Relaxed structures from a DFT study of Re on Al's site in AlP (F-43m)

They can include metastable forms and reference structures, such as a clean host or a free molecule. Learned potentials proposed many of the starting structures, and made any amorphous part.

A periodic cell (Al26P27Re, charge +4), relaxed in r2SCAN with forces of up to 0.12 eV/Å left:
54
Lattice="-8.2175 0 8.2175 0 8.2175 8.2175 -8.2175 8.2175 0" pbc="T T T"
Al -2.81 2.82 0.09
Al -5.425 5.434 0.078
Al -5.47 2.753 2.749
Al -2.794 0.078 2.795
Al -0.082 2.811 2.801
Al -8.143 5.433 2.79
Al -2.75 5.468 2.753
Al -5.421 8.144 2.797
P -4.106 4.101 4.111
P -6.85 6.855 4.132
P -9.565 9.567 4.133
Al -5.421 0.078 5.421
Al -8.133 2.817 5.41
Al -0.076 5.432 5.425
Al -2.806 8.142 5.412
Al -2.743 2.749 5.473
Al -10.937 5.502 5.498
Al -5.465 5.469 5.465
Al -8.205 8.209 5.516
Al -5.502 10.945 5.499
P -6.862 4.139 6.861
P -9.583 6.855 6.851
P -4.132 6.858 6.851
P -12.3 9.567 6.868
P -6.849 9.588 6.851
P -9.57 12.303 6.864
Al -5.415 2.812 8.131
Al -2.793 5.431 8.139
Al -8.217 5.518 8.219
Al -10.919 8.209 8.23
Al -5.514 8.21 8.209
Al -8.213 10.919 8.221
Re -8.212 16.389 8.228
P -15.149 9.525 9.494
P -9.56 15.112 9.549
P -9.572 4.138 9.574
P -12.301 6.855 9.587
P -6.85 6.856 9.585
P -9.584 9.587 9.585
P -4.133 9.569 9.57
P -12.326 12.331 9.612
P -6.858 12.305 9.577
Al -5.497 5.499 10.937
Al -8.226 8.211 10.921
Al -10.936 10.944 10.932
P -9.583 6.857 12.304
P -12.329 9.638 12.325
P -6.866 9.569 12.303
P -15.04 12.332 12.326
P -9.618 12.331 12.324
P -12.326 15.045 12.326
P -12.329 12.332 15.035
P -15.099 15.116 15.102
P -9.488 9.509 15.173

A periodic cell (Al26P27Re, charge +2, atomic moments summing to 1.6 μB), relaxed in r2SCAN with forces of up to 0.14 eV/Å left:
54
Lattice="-8.2175 0 8.2175 0 8.2175 8.2175 -8.2175 8.2175 0" pbc="T T T"
Al -2.764 2.768 0.06
Al -5.439 5.444 0.056
Al -5.475 2.749 2.745
Al -2.745 5.478 2.748
Al -2.774 0.064 2.773
Al -0.056 2.77 2.766
Al -8.166 5.443 2.778
Al -5.448 8.173 2.768
P -4.108 4.113 4.11
P -6.85 6.858 4.121
P -9.581 9.588 4.125
Al -5.443 0.063 5.444
Al -0.053 5.445 5.441
Al -2.74 2.748 5.474
Al -8.162 2.769 5.454
Al -10.942 5.487 5.494
Al -5.473 5.478 5.47
Al -8.215 8.218 5.497
Al -2.767 8.172 5.451
Al -5.486 10.945 5.488
P -6.85 4.131 6.849
P -4.125 6.857 6.848
P -6.848 9.591 6.849
P -9.584 6.855 6.851
P -12.307 9.589 6.852
P -9.581 12.315 6.853
Al -5.451 2.769 8.157
Al -2.777 5.445 8.16
Al -8.217 5.497 8.218
Al -10.938 8.218 8.22
Al -5.496 8.219 8.216
Al -8.216 10.939 8.219
Re -8.213 16.396 8.222
P -15.108 9.56 9.541
P -9.585 4.132 9.586
P -12.311 6.857 9.587
P -6.851 6.856 9.584
P -9.586 9.591 9.586
P -4.128 9.59 9.583
P -12.33 12.324 9.599
P -6.852 12.316 9.583
P -9.58 15.085 9.576
Al -5.492 5.489 10.943
Al -8.219 8.218 10.939
Al -10.948 10.945 10.948
P -9.585 6.858 12.313
P -12.325 9.604 12.327
P -6.854 9.588 12.31
P -15.051 12.324 12.323
P -9.602 12.323 12.332
P -12.325 15.052 12.327
P -9.538 9.551 15.118
P -12.32 12.322 15.054
P -15.074 15.085 15.076

A periodic cell (Al26P27Re), relaxed in r2SCAN with forces of up to 0.16 eV/Å left:
54
Lattice="-8.2175 0 8.2175 0 8.2175 8.2175 -8.2175 8.2175 0" pbc="T T T"
Al -2.736 2.732 0.022
Al -5.467 5.46 0.024
Al -2.73 5.469 2.747
Al -10.95 8.22 2.748
Al -5.468 2.728 2.75
Al -8.197 5.459 2.75
Al -5.465 8.208 2.752
Al -8.221 10.947 2.752
P -4.099 4.102 4.118
P -6.836 6.842 4.117
P -9.578 9.579 4.121
Al -8.198 2.732 5.482
Al -10.947 5.471 5.488
Al -5.471 5.469 5.486
Al -13.686 8.22 5.486
Al -8.209 8.205 5.485
Al -2.735 8.206 5.484
Al -10.95 10.942 5.484
Al -5.472 10.946 5.489
Al -8.223 13.678 5.485
P -6.839 4.106 6.855
P -9.578 6.841 6.857
P -4.103 6.842 6.851
P -12.312 9.579 6.857
P -6.84 9.577 6.855
P -9.582 12.309 6.852
Al -8.209 5.469 8.226
Al -10.948 8.205 8.227
Al -5.47 8.206 8.224
Al -13.683 10.947 8.212
Al -8.211 10.942 8.224
Al -10.951 13.678 8.209
Re -8.211 16.415 8.224
P -9.579 4.106 9.596
P -12.316 6.842 9.599
P -6.84 6.842 9.595
P -15.084 9.554 9.568
P -9.579 9.577 9.597
P -4.107 9.581 9.595
P -12.318 12.318 9.597
P -6.839 12.307 9.597
P -9.551 15.076 9.567
Al -8.21 8.206 10.967
Al -10.947 10.946 10.963
Al -13.69 13.686 10.963
P -9.583 6.841 12.334
P -12.317 9.592 12.335
P -6.84 9.581 12.33
P -15.054 12.318 12.336
P -9.585 12.319 12.334
P -12.319 15.057 12.333
P -9.555 9.559 15.098
P -12.319 12.319 15.069
P -15.085 15.076 15.103

A periodic cell (Al26P27Re, atomic moments summing to 1.4 μB), relaxed in r2SCAN with forces of up to 0.14 eV/Å left:
54
Lattice="-8.2175 0 8.2175 0 8.2175 8.2175 -8.2175 8.2175 0" pbc="T T T"
Al -5.481 5.479 0.022
Al -2.722 5.446 2.736
Al -8.199 5.484 2.743
Al -10.942 8.22 2.746
Al -5.471 2.725 2.751
Al -5.432 8.177 2.79
Al -8.21 10.938 2.759
P -4.101 4.098 4.116
P -6.835 6.83 4.133
P -9.573 9.58 4.128
Al -2.77 8.177 5.445
Al -5.481 5.444 5.497
Al -10.947 5.473 5.491
Al -13.692 8.22 5.489
Al -8.201 8.205 5.494
Al -10.947 10.949 5.486
Al -5.467 10.946 5.489
Al -8.22 13.7 5.491
P -4.113 6.827 6.85
P -6.854 4.076 6.863
P -9.576 6.841 6.86
P -12.307 9.578 6.859
P -6.838 9.585 6.861
P -9.575 12.32 6.852
Re -8.215 0.09 8.218
Al -8.211 5.461 8.225
Al -10.946 8.203 8.233
Al -5.47 8.203 8.221
Al -13.678 10.937 8.224
Al -2.748 10.94 8.221
Al -8.206 10.955 8.229
Al -10.936 13.696 8.213
P -9.531 15.107 9.546
P -9.571 4.076 9.584
P -12.307 6.829 9.602
P -6.842 6.838 9.59
P -15.013 9.509 9.642
P -9.578 9.585 9.592
P -4.108 9.578 9.594
P -12.313 12.325 9.598
P -6.837 12.32 9.604
Al -8.215 8.203 10.957
Al -10.947 10.946 10.965
Al -13.687 13.69 10.962
P -9.584 6.83 12.318
P -12.318 9.594 12.334
P -6.848 9.576 12.326
P -15.049 12.326 12.339
P -9.587 12.332 12.328
P -12.317 15.06 12.335
Al -8.215 10.942 13.685
P -9.636 9.531 15.016
P -12.326 12.331 15.071
P -15.101 15.106 15.127

A periodic cell (Al26P27Re, charge -2), relaxed in r2SCAN:
54
Lattice="-8.2175 0 8.2175 0 8.2175 8.2175 -8.2175 8.2175 0" pbc="T T T"
Al -5.464 2.735 2.745
Al -8.216 5.524 2.735
Al -10.902 8.185 2.72
Al -5.478 8.229 2.758
P -4.095 4.112 4.123
P -6.826 6.848 4.135
P -9.574 9.594 4.123
Al -10.949 5.483 5.489
Al -5.475 5.467 5.511
Al -8.197 8.222 5.488
Al -10.945 10.952 5.5
P -9.582 12.35 6.849
P -6.842 4.082 6.86
P -4.094 6.846 6.853
P -9.574 6.859 6.869
P -12.33 9.591 6.861
P -6.833 9.607 6.861
Re -8.278 0.136 8.157
Al -13.723 5.529 8.219
Al -8.207 5.457 8.228
Al -10.96 8.224 8.239
Al -5.453 8.222 8.219
Al -8.206 10.99 8.228
Al -13.709 10.923 8.278
Al -10.901 13.749 8.257
P -9.457 15.133 9.532
P -9.574 4.08 9.593
P -12.318 6.853 9.61
P -6.838 6.857 9.588
P -15.066 9.483 9.602
P -9.578 9.608 9.597
P -4.086 9.591 9.597
P -12.31 12.344 9.59
P -6.831 12.344 9.611
Al -10.935 5.465 10.948
Al -8.213 8.223 10.968
Al -16.379 10.923 10.958
Al -10.954 10.973 10.981
Al -13.679 13.697 10.965
P -9.582 6.842 12.318
P -12.32 9.597 12.331
P -6.836 9.595 12.332
P -15.054 12.347 12.335
P -9.581 12.357 12.332
P -12.318 15.083 12.336
Al -10.956 8.203 13.679
Al -13.674 10.973 13.696
Al -8.233 10.951 13.687
Al -16.4 13.745 13.73
Al -13.73 16.403 13.739
P -9.662 9.594 14.973
P -12.331 12.361 15.075
P -15.145 15.133 15.172
Al -10.96 10.955 16.409

A periodic cell (Al26P27Re, charge -2, atomic moments summing to 1 μB), relaxed in r2SCAN with forces of up to 0.12 eV/Å left:
54
Lattice="-8.2175 0 8.2175 0 8.2175 8.2175 -8.2175 8.2175 0" pbc="T T T"
P -4.106 4.106 4.111
P -6.849 6.843 4.103
P -9.581 9.596 4.09
Al -5.474 5.487 5.485
Al -8.217 8.219 5.463
Al -10.963 10.928 5.478
Al -8.204 13.695 5.508
P -6.845 4.121 6.845
P -4.088 6.846 6.849
P -9.59 6.856 6.848
P -6.837 9.587 6.843
P -9.596 12.303 6.838
P -12.354 9.593 6.854
Re -8.223 0.05 8.212
Al -8.214 5.478 8.221
Al -10.978 8.218 8.218
Al -5.45 8.22 8.216
Al -8.217 10.953 8.218
Al -10.917 13.698 8.233
Al -5.514 13.699 8.203
Al -13.722 10.953 8.252
P -9.503 15.065 9.519
P -9.589 4.122 9.592
P -12.342 6.846 9.586
P -6.841 6.864 9.589
P -15.073 9.578 9.594
P -9.596 9.586 9.594
P -4.08 9.594 9.585
P -12.326 12.338 9.586
P -6.84 12.304 9.597
Al -13.72 8.237 10.941
Al -16.402 10.957 10.939
Al -8.231 13.696 10.929
Al -10.906 16.395 10.917
Al -10.957 5.487 10.954
Al -8.218 8.218 10.976
Al -5.47 10.931 10.961
Al -10.97 10.963 10.969
Al -13.687 13.693 10.962
P -9.586 6.843 12.337
P -12.329 9.582 12.324
P -6.851 9.595 12.345
P -15.06 12.34 12.327
P -9.592 12.339 12.323
P -12.327 15.086 12.326
Al -10.932 8.24 13.711
Al -13.682 10.963 13.684
Al -8.248 10.961 13.713
Al -10.965 13.692 13.69
Al -13.743 16.394 13.74
P -9.588 9.592 15.052
P -12.33 12.339 15.066
P -15.148 15.063 15.137
Al -10.93 10.959 16.403

A periodic cell (Al26P27Re, charge -4, atomic moments summing to 0.8 μB), relaxed in r2SCAN:
54
Lattice="-8.2175 0 8.2175 0 8.2175 8.2175 -8.2175 8.2175 0" pbc="T T T"
P -4.108 4.106 4.111
P -6.836 6.837 4.111
P -9.585 9.591 4.108
Al -5.486 5.471 5.506
Al -8.204 8.213 5.469
Al -10.952 10.946 5.491
P -6.847 4.086 6.847
P -9.585 6.848 6.85
P -4.093 6.843 6.847
P -12.343 9.589 6.849
P -6.834 9.603 6.845
P -9.592 12.342 6.843
Re -8.252 0.111 8.19
Al -8.215 5.455 8.217
Al -10.976 8.211 8.225
Al -5.459 8.213 8.215
Al -8.212 10.983 8.221
Al -13.738 10.907 8.273
Al -10.907 13.738 8.263
P -9.49 15.111 9.526
P -9.582 4.088 9.592
P -12.34 6.842 9.593
P -6.852 6.85 9.585
P -15.062 9.517 9.605
P -9.599 9.604 9.591
P -4.09 9.588 9.589
P -12.331 12.338 9.577
P -6.837 12.342 9.599
Al -10.942 5.47 10.938
Al -13.716 8.242 10.947
Al -16.38 10.909 10.929
Al -5.479 10.941 10.949
Al -8.246 13.733 10.928
Al -10.901 16.385 10.916
Al -8.226 8.217 10.968
Al -10.974 10.972 10.978
Al -13.687 13.688 10.961
P -9.588 6.835 12.326
P -12.326 9.582 12.325
P -6.846 9.59 12.33
P -15.066 12.34 12.319
P -9.585 12.344 12.33
P -12.328 15.081 12.324
Al -10.936 8.231 13.703
Al -8.258 10.92 13.716
Al -13.672 10.971 13.68
Al -16.392 13.734 13.734
Al -10.967 13.686 13.691
Al -13.749 16.384 13.742
P -9.627 9.572 15.009
P -12.323 12.34 15.077
P -15.149 15.115 15.147
Al -10.921 10.918 16.394
Al -13.74 13.736 16.397

A periodic cell (Al26P27Re, charge -3, atomic moments summing to 0.5 μB), relaxed in r2SCAN with forces of up to 0.10 eV/Å left:
54
Lattice="-8.2175 0 8.2175 0 8.2175 8.2175 -8.2175 8.2175 0" pbc="T T T"
Al -5.462 2.73 2.741
Al -8.223 5.517 2.73
Al -10.888 8.19 2.716
P -4.098 4.116 4.123
P -6.824 6.846 4.128
P -9.574 9.605 4.126
Al -10.953 5.475 5.489
Al -5.474 5.473 5.516
Al -8.196 8.223 5.48
Al -10.95 10.95 5.503
P -9.579 12.346 6.845
P -6.841 4.082 6.856
P -4.08 6.849 6.852
P -9.574 6.86 6.864
P -12.347 9.591 6.861
P -6.829 9.608 6.857
Re -8.291 0.132 8.178
Al -10.916 2.73 8.199
Al -8.204 5.461 8.227
Al -10.969 8.221 8.235
Al -5.443 8.226 8.219
Al -8.207 10.989 8.229
Al -13.726 10.919 8.293
Al -10.887 13.744 8.264
P -9.46 15.126 9.547
P -9.57 4.102 9.599
P -12.333 6.851 9.604
P -6.828 6.858 9.584
P -15.09 9.505 9.613
P -9.581 9.604 9.595
P -4.076 9.597 9.596
P -12.308 12.338 9.587
P -6.828 12.342 9.61
Al -10.937 5.475 10.942
Al -16.383 10.925 10.942
Al -13.711 8.245 10.961
Al -8.212 8.218 10.968
Al -10.955 10.968 10.986
Al -13.671 13.693 10.967
P -9.578 6.839 12.32
P -12.325 9.593 12.336
P -6.839 9.595 12.333
P -15.053 12.348 12.325
P -9.582 12.355 12.329
P -12.316 15.09 12.338
Al -10.926 8.22 13.685
Al -8.247 10.945 13.692
Al -13.672 10.981 13.691
Al -16.392 13.736 13.726
Al -13.75 16.384 13.747
P -9.648 9.608 14.986
P -12.32 12.35 15.085
P -15.17 15.112 15.167
Al -13.735 13.741 16.416

A periodic cell (Al26P27Re, charge -3, atomic moments summing to 1.3 μB), relaxed in r2SCAN with forces of up to 0.13 eV/Å left:
54
Lattice="-8.2175 0 8.2175 0 8.2175 8.2175 -8.2175 8.2175 0" pbc="T T T"
Al -5.47 2.734 2.744
P -4.099 4.116 4.118
P -6.836 6.851 4.107
P -9.582 9.601 4.107
Al -10.959 5.482 5.476
Al -5.477 5.486 5.499
Al -8.207 8.223 5.469
Al -10.947 10.952 5.492
P -6.831 9.602 6.85
P -9.588 12.337 6.849
P -6.839 4.108 6.855
P -9.579 6.857 6.854
P -4.089 6.854 6.855
P -12.332 9.6 6.853
Re -8.212 0.055 8.222
Al -8.209 5.473 8.226
Al -10.967 8.224 8.225
Al -5.451 8.224 8.225
Al -8.211 10.977 8.224
Al -13.714 10.932 8.262
Al -10.916 13.722 8.259
P -9.524 15.095 9.546
P -9.579 4.108 9.597
P -12.329 6.853 9.596
P -6.841 6.861 9.595
P -15.058 9.573 9.599
P -9.587 9.602 9.602
P -4.087 9.599 9.597
P -12.324 12.346 9.592
P -6.834 12.333 9.6
Al -13.706 8.262 10.946
Al -16.39 10.933 10.942
Al -8.241 13.72 10.932
Al -10.909 16.402 10.929
Al -10.939 5.487 10.956
Al -8.211 8.225 10.984
Al -10.963 10.977 10.98
Al -13.68 13.701 10.972
P -9.582 6.854 12.345
P -12.319 9.595 12.332
P -6.837 9.601 12.344
P -15.058 12.346 12.33
P -9.576 12.346 12.337
P -12.321 15.088 12.332
Al -10.932 8.262 13.724
Al -8.247 10.933 13.729
Al -13.671 10.975 13.69
Al -16.396 13.72 13.737
Al -13.727 16.403 13.74
P -9.583 9.579 15.065
P -12.316 12.345 15.077
P -15.109 15.095 15.125
Al -10.921 10.932 16.405
Al -13.721 13.721 16.41

A periodic cell (Al26P27Re, charge -1, atomic moments summing to 0.5 μB), relaxed in r2SCAN with forces of up to 0.13 eV/Å left:
54
Lattice="-8.2175 0 8.2175 0 8.2175 8.2175 -8.2175 8.2175 0" pbc="T T T"
Al -5.491 5.492 0.005
Al -5.466 2.72 2.748
Al -8.214 5.492 2.733
Al -2.72 5.454 2.734
Al -10.93 8.195 2.733
Al -5.463 8.207 2.759
Al -8.19 10.924 2.751
P -4.1 4.103 4.117
P -6.831 6.833 4.123
P -9.577 9.577 4.123
Al -10.95 5.465 5.486
Al -5.48 5.455 5.501
Al -8.201 8.203 5.484
Al -2.74 8.203 5.471
Al -10.95 10.94 5.488
P -4.1 6.833 6.85
P -9.583 12.32 6.848
P -6.847 4.075 6.859
P -9.578 6.841 6.859
P -12.317 9.575 6.858
P -6.839 9.586 6.859
Re -8.226 0.064 8.212
Al -8.21 5.452 8.225
Al -10.954 8.203 8.235
Al -5.464 8.203 8.219
Al -13.688 10.924 8.245
Al -2.74 10.933 8.204
Al -8.207 10.964 8.229
Al -10.924 13.709 8.233
P -9.513 15.104 9.546
P -9.575 4.074 9.589
P -12.318 6.834 9.605
P -6.841 6.837 9.591
P -15.047 9.518 9.61
P -9.577 9.586 9.596
P -4.1 9.576 9.593
P -12.311 12.325 9.592
P -6.831 12.321 9.607
Al -8.214 8.202 10.968
Al -10.952 10.951 10.973
Al -13.684 13.681 10.967
P -9.585 6.831 12.328
P -12.318 9.584 12.334
P -6.841 9.576 12.331
P -15.057 12.325 12.341
P -9.58 12.331 12.327
P -12.318 15.062 12.335
Al -8.229 10.932 13.692
Al -13.68 10.95 13.701
Al -16.417 13.709 13.723
Al -13.706 16.412 13.72
P -9.611 9.551 15.035
P -12.328 12.332 15.075
P -15.113 15.106 15.136

A periodic cell (Al26P27Re, charge +1, atomic moments summing to 0.8 μB), relaxed in r2SCAN with forces of up to 0.14 eV/Å left:
54
Lattice="-8.2175 0 8.2175 0 8.2175 8.2175 -8.2175 8.2175 0" pbc="T T T"
Al -2.749 2.754 0.039
Al -5.447 5.453 0.033
Al -5.481 2.751 2.745
Al -2.753 0.045 2.757
Al -0.036 2.756 2.756
Al -8.191 5.466 2.758
Al -5.469 8.205 2.754
P -4.109 4.12 4.106
P -6.853 6.864 4.11
P -9.583 9.593 4.122
Al -5.467 0.043 5.455
Al -2.743 2.747 5.471
Al -8.189 2.758 5.456
Al -10.952 5.489 5.485
Al -5.481 5.484 5.467
Al -0.035 5.471 5.459
Al -8.216 8.222 5.49
Al -2.752 8.201 5.461
Al -5.483 10.957 5.484
P -6.855 4.129 6.84
P -9.588 6.858 6.848
P -4.123 6.859 6.837
P -12.318 9.592 6.842
P -6.848 9.596 6.848
P -9.586 12.323 6.843
Al -5.471 2.758 8.175
Al -8.22 5.491 8.216
Al -2.768 5.459 8.175
Al -10.953 8.221 8.216
Al -5.486 8.223 8.214
Al -8.219 10.953 8.215
Re -8.216 16.409 8.217
P -15.103 9.577 9.541
P -9.586 4.13 9.591
P -12.323 6.863 9.59
P -6.851 6.858 9.58
P -9.592 9.596 9.579
P -4.125 9.596 9.59
P -12.338 12.33 9.585
P -6.854 12.326 9.585
P -9.588 15.083 9.553
Al -5.49 5.487 10.945
Al -8.222 8.222 10.938
Al -10.96 10.957 10.941
Al -10.961 5.487 10.959
P -9.587 6.864 12.316
P -12.327 9.61 12.325
P -6.858 9.592 12.309
P -15.06 12.333 12.326
P -9.607 12.33 12.321
P -12.329 15.065 12.321
P -9.552 9.573 15.108
P -12.316 12.322 15.056
P -15.065 15.081 15.099

A periodic cell (Al26P27Re, charge +1, atomic moments summing to 2.2 μB), relaxed in r2SCAN with forces of up to 0.15 eV/Å left:
54
Lattice="-8.2175 0 8.2175 0 8.2175 8.2175 -8.2175 8.2175 0" pbc="T T T"
Al -5.458 5.483 0.036
Al -5.479 2.753 2.735
Al -2.731 5.456 2.729
Al -2.758 0.053 2.755
Al -0.02 2.742 2.757
Al -8.185 5.483 2.762
Al -5.431 8.178 2.789
P -4.111 4.115 4.107
P -6.841 6.85 4.132
P -9.583 9.592 4.128
Al -2.788 8.185 5.426
Al -5.465 0.054 5.457
Al -2.74 2.755 5.478
Al -10.95 5.489 5.484
Al -5.487 5.457 5.488
Al -0.035 5.487 5.454
Al -8.21 8.219 5.494
Al -5.484 10.959 5.48
P -4.131 6.855 6.837
P -6.854 9.607 6.849
P -9.586 12.342 6.846
P -6.866 4.093 6.853
P -9.586 6.857 6.85
P -12.309 9.592 6.851
Re -8.225 0.057 8.21
Al -5.464 2.742 8.193
Al -8.221 5.481 8.213
Al -2.76 5.487 8.18
Al -10.944 8.22 8.225
Al -5.496 8.221 8.207
Al -8.219 10.969 8.217
Al -2.766 10.965 8.228
P -9.578 4.093 9.571
P -12.305 6.851 9.596
P -6.857 6.856 9.576
P -15.033 9.521 9.621
P -9.587 9.606 9.581
P -4.128 9.593 9.577
P -12.33 12.338 9.589
P -6.852 12.341 9.587
P -9.558 15.103 9.568
Al -5.491 5.49 10.943
Al -8.227 8.221 10.937
Al -10.956 10.959 10.95
P -9.597 6.854 12.3
P -12.33 9.613 12.323
P -6.857 9.595 12.304
P -15.06 12.338 12.325
P -9.601 12.341 12.318
P -12.33 15.066 12.323
Al -8.21 10.965 13.665
P -9.632 9.546 15.018
P -12.333 12.342 15.053
P -15.085 15.103 15.094

A periodic cell (Al26P27Re, charge +3, atomic moments summing to 0.8 μB), relaxed in r2SCAN with forces of up to 0.14 eV/Å left:
54
Lattice="-8.2175 0 8.2175 0 8.2175 8.2175 -8.2175 8.2175 0" pbc="T T T"
Al -2.772 2.792 0.081
Al -5.426 5.429 0.069
Al -2.78 0.069 2.79
Al -5.475 2.754 2.75
Al -0.072 2.794 2.799
Al -8.152 5.442 2.78
Al -2.747 5.474 2.751
Al -5.439 8.154 2.794
P -4.106 4.108 4.11
P -6.855 6.853 4.131
P -9.574 9.578 4.134
Al -5.439 0.069 5.43
Al -8.141 2.801 5.412
Al -0.065 5.439 5.434
Al -2.778 8.152 5.42
Al -2.738 2.75 5.469
Al -10.944 5.494 5.498
Al -5.468 5.473 5.465
Al -8.211 8.215 5.513
Al -5.483 10.944 5.5
P -6.861 4.136 6.848
P -4.122 6.856 6.845
P -9.589 6.856 6.854
P -12.312 9.581 6.854
P -6.844 9.59 6.853
P -9.578 12.311 6.856
Al -5.446 2.79 8.141
Al -2.789 5.43 8.149
Al -8.217 5.509 8.219
Al -10.939 8.216 8.223
Al -5.495 8.217 8.213
Al -8.216 10.93 8.218
Re -8.213 16.403 8.223
P -15.11 9.538 9.511
P -9.595 15.105 9.537
P -9.573 4.137 9.589
P -12.312 6.856 9.591
P -6.845 6.857 9.58
P -9.59 9.59 9.582
P -4.124 9.582 9.584
P -12.338 12.324 9.598
P -6.856 12.31 9.581
Al -5.492 5.494 10.939
Al -8.222 8.215 10.923
Al -10.951 10.944 10.934
P -9.578 6.853 12.304
P -12.324 9.616 12.326
P -6.859 9.58 12.301
P -15.038 12.328 12.332
P -9.616 12.33 12.32
P -12.327 15.05 12.328
P -12.314 12.322 15.054
P -15.064 15.101 15.116
P -9.536 9.525 15.157

A periodic cell (Al63P64Re, charge +2, atomic moments summing to 1.5 μB), relaxed in r2SCAN:
128
Lattice="-10.9567 0 10.9567 0 10.9567 10.9567 -10.9567 10.9567 0" pbc="T T T"
Al -2.768 2.769 0.05
Al -5.479 5.477 0.019
Al -8.184 8.185 0.049
Al -5.489 2.749 2.749
Al -8.209 5.47 2.749
Al -2.749 5.489 2.749
Al -5.469 8.208 2.749
Al -2.772 0.051 2.771
Al -0.05 2.77 2.768
Al -10.909 8.186 2.772
Al -8.188 10.911 2.769
P -4.109 4.11 4.108
P -6.848 6.849 4.109
P -9.589 9.592 4.123
P -12.321 12.323 4.124
Al -5.479 0.019 5.478
Al -8.209 2.749 5.469
Al -2.749 2.749 5.487
Al -10.94 5.477 5.478
Al -5.479 5.478 5.478
Al -0.018 5.477 5.478
Al -13.693 8.219 5.49
Al -8.209 8.209 5.488
Al -2.749 8.209 5.468
Al -5.479 10.94 5.478
Al -10.955 10.956 5.507
Al -8.22 13.692 5.486
P -6.849 4.11 6.847
P -4.11 6.849 6.846
P -9.589 6.854 6.852
P -12.329 9.586 6.853
P -6.854 9.588 6.852
P -15.061 12.327 6.852
P -9.585 12.33 6.853
P -12.327 15.061 6.852
Al -8.186 0.051 8.185
Al -5.469 2.749 8.207
Al -10.909 2.769 8.189
Al -13.692 5.486 8.222
Al -8.209 5.489 8.207
Al -2.749 5.47 8.207
Al -16.424 8.219 8.221
Al -10.954 8.223 8.222
Al -5.489 8.208 8.207
Al -0.049 8.186 8.184
Al -2.769 10.91 8.188
Al -13.691 10.959 8.223
Al -8.224 10.954 8.222
Al -10.96 13.691 8.222
Al -5.487 13.691 8.22
Al -8.22 16.423 8.22
P -9.592 4.126 9.59
P -12.33 6.855 9.584
P -6.853 6.853 9.587
P -15.061 9.586 9.585
P -9.589 9.59 9.588
P -4.125 9.592 9.588
P -17.788 12.323 9.591
P -12.326 12.326 9.588
P -6.854 12.33 9.584
P -15.061 15.061 9.585
P -9.585 15.061 9.584
P -12.323 17.79 9.59
Al -8.189 2.77 10.905
Al -5.478 5.477 10.937
Al -2.773 8.186 10.906
Al -10.957 5.508 10.956
Al -13.691 8.223 10.959
Al -8.224 8.223 10.953
Al -16.406 10.956 10.958
Al -10.957 10.958 10.956
Al -5.508 10.957 10.955
Al -13.691 13.691 10.953
Al -8.223 13.691 10.959
Al -10.957 16.406 10.957
Re -10.955 21.896 10.959
P -12.323 4.126 12.322
P -15.061 6.854 12.325
P -9.586 6.855 12.328
P -17.79 9.592 12.325
P -12.326 9.59 12.324
P -6.854 9.586 12.327
P -20.587 12.289 12.281
P -15.06 12.33 12.329
P -9.589 12.326 12.325
P -4.126 12.324 12.321
P -17.809 15.062 12.331
P -12.33 15.061 12.329
P -6.854 15.061 12.327
P -15.063 17.807 12.332
P -9.591 17.79 12.323
P -12.3 20.576 12.296
Al -8.222 5.487 13.691
Al -10.96 8.223 13.69
Al -5.491 8.22 13.691
Al -13.691 10.954 13.69
Al -8.224 10.959 13.69
Al -16.427 13.692 13.693
Al -10.954 13.691 13.69
Al -13.694 16.423 13.694
P -12.326 6.853 15.061
P -15.061 9.588 15.06
P -9.586 9.586 15.059
P -17.809 12.332 15.06
P -12.33 12.33 15.059
P -6.853 12.326 15.061
P -20.539 15.062 15.061
P -15.068 15.065 15.068
P -9.587 15.061 15.06
P -17.806 17.803 15.064
P -12.333 17.807 15.062
P -15.064 20.536 15.063
Al -8.222 8.219 16.423
Al -10.959 10.957 16.406
Al -13.694 13.691 16.427
Al -16.436 16.435 16.434
P -12.325 9.592 17.789
P -15.061 12.331 17.809
P -9.593 12.324 17.789
P -17.803 15.065 17.802
P -12.332 15.061 17.808
P -20.537 17.807 17.807
P -15.066 17.802 17.804
P -17.807 20.536 17.806
P -15.062 15.061 20.539
P -17.808 17.807 20.537
P -12.281 12.285 20.591
P -20.573 20.576 20.572
